* InAlSe2 (Cc, monoclinic): DFT-LDA (remark: doubtful: it relaxed to a cell whose proportions differ from the given one's by over 8%) ΔH_f -0.62 eV atom⁻¹
* LiCd2InTe4 (I-42m, tetragonal): AM05 ΔH_f -0.51 eV atom⁻¹
* Pt2Au (Fd-3m, cubic): r²SCAN orientationally averaged unscreened plasma frequency 5.729 eV, orientation-averaged ρλ product 10.54 10⁻¹⁶ Ω m²
* zircon-type YAsO4 (I41/amd): PET-OMAD-S (machine-learned potential) compression modulus 133 GPa [measured: bulk modulus 142 GPa (zircon, powder, 300 K, high-pressure XRD)]
* MgInCu3Ag (R3m): PET-OMAD-S (machine-learned potential) ΔH_f -0.07 eV atom⁻¹
* Co3PtSi4 (R3, rhombohedral): r²SCAN ΔH_f -0.40 eV atom⁻¹
* BaHfN2 (P4/nmm, tetragonal): r2SCANh atomic volume 17.9 A^3/atom
* HfCl2IBr (Pc): GAM (remark: doubtful) directionally averaged hole effective mass (harmonic mean) 2.433 m_e
* NiSi (P4/nmm, tetragonal): PET-OMat-S (machine-learned potential) atomic volume 11.6 A^3/atom [measured: NiSi (Pnma): volume 12.10 Å³/atom (diffraction)]
* MgZrAg (P4/nmm): DFT-LDA computed E_g 0.00 eV
* Lu4PAsBi2 (P2/m, monoclinic): r²SCAN (remark: without LO-TO splitting) ω_max(Γ) 256 cm-1
* Ca2C4N4Se3S (P1, triclinic): HSE (remark: doubtful: the cell and its end members may not have kept one structure) mixing energy relative to CaC2N2S2 and CaC2N2Se2 in the C2/c structure 1.233 meV atom⁻¹
* Zr6AlGa2N3 (C2/m, monoclinic): r2SCAN+rVV10 density of electronic states g(E) within roughly 0.4 eV on either side of the Fermi level 0.349 states/eV per atom
* Cu2HgSnTeSe3 (Cm, monoclinic): HISS computed E_g 0.60 eV
* Ca5NbO6 (C2/m): HISS atomic volume 13.1 A^3/atom
* AuCd-type NbPt, +1.8% shear deformation between [010] and [001]: HSE density of electronic states g(E) within roughly 0.2 eV on either side of the Fermi level 0.621 states/eV per atom, average Fermi velocity 4.969 10⁵ m/s, ΔE vs. the undeformed cell 1.130 meV atom⁻¹, shear stress σ_s 1.222 GPa
* K2NaLiSe2 (P-4m2), on the lattice of K2NaLiS2: HSE computed E_g (direct) 3.924 eV
* Ca3SbBr2Cl (P4/mmm, tetragonal): MACE-MPA-0 (machine-learned potential) atomic volume 32.3 A^3/atom
* SnMoS4 (Pm, monoclinic): rVV10 lowest zone-center optical phonon frequency (negative if imaginary) 48.64 cm-1
* Cr2Ir (Cmcm, orthorhombic), +2.25% shear deformation between [100] and [010]: r2SCAN+rVV10+SOC density of electronic states g(E) within roughly 0.2 eV on either side of the Fermi level 1.033 states/eV per atom, ΔE vs. the undeformed cell 2.946 meV atom⁻¹, shear stress σ_s 3.370 GPa
* Al2SSe2 (I41md, tetragonal): rev-vdW-DF2 lowest zone-center optical phonon frequency (negative if imaginary) 59.29 cm-1, orientation-averaged phonon thermal conductivity at 300 K 2.994 W m⁻¹ K⁻¹, κ_lat ⊥ c at 300 K 3.134 W m⁻¹ K⁻¹, lattice thermal conductivity κ_L along c at 300 K 2.715 W m⁻¹ K⁻¹, mean phonon thermal conductivity κ_ph at 300 K, excluding phonon-isotope scattering 3.028 W m⁻¹ K⁻¹
* ZrTiCu4In2 (P4/mmm, tetragonal): r²SCAN electron-phonon resistivity at 300 K 19.3 micro-ohm cm
* In2Te3 (R-3c, rhombohedral), in the unit cell of Sc2Te3: GGA-PBEsol density of electronic states g(E) within roughly 0.2 eV on either side of the Fermi level 0.076 states/eV per atom
* HfSiO4 (P63mc, hexagonal): r²SCAN (remark: without LO-TO splitting) ω_max(Γ) 1145 cm-1 [measured: HfSiO4 (I41/amd): highest zone-centre phonon 1018 cm⁻¹ (Raman spectroscopy)]